{"formula": "(1 1 2)-oriented BaMg6Ga2 surface", "sg": "P4/mmm, no. 123", "xc": "r2SCAN meta-GGA", "adsorption energy of intact H2 (r²SCAN) [eV]": -0.07}
{"formula": "Cu2TiTe3", "sg": "C2/m, no. 12", "xc": "r2SCAN meta-GGA", "magnetization M [μB/atom]": 0.00}
{"formula": "TbCoO3", "sg": "Pnma, no. 62", "lab value": "volume = 10.42 Å³/atom (diffraction)", "xc": "r²SCAN+rVV10", "atomic volume [Å^3/atom]": 10.2}
{"formula": "AuBi2", "sg": "Pa-3, no. 205", "case": "neutral Bi vacancy", "xc": "r2SCAN meta-GGA", "vacancy-induced Δμ_tot [Bohr magnetons]": 0.00}
{"formula": "SrNH", "sg": "Pnma, no. 62", "xc": "HSE06 hybrid DFT", "computed E_g^dir [eV]": 3.18}
{"formula": "Hf4N", "sg": "Pm-3m", "case": "(100) surface", "xc": "r2SCAN meta-GGA", "energy of hydrogen adsorption with the regularized-restored SCAN (r²SCAN) functional [eV]": -0.92, "energy of nitrogen adsorption with the regularized-restored SCAN (r²SCAN) functional [eV]": -4.06, "r2SCAN-calculated ΔΔE_ads(H − N) [eV]": 3.138}
{"formula": "α-Zn2V2O7", "xc": "HSE06 hybrid DFT", "computed band-gap energy [eV]": 4.04}
{"formula": "perovskite BiInO3", "sg": "Pna21, no. 33", "lab value": "volume = 13.99 Å³/atom (diffraction)", "xc": "r²SCAN+rVV10", "atomic volume [Å^3/atom]": 13.9}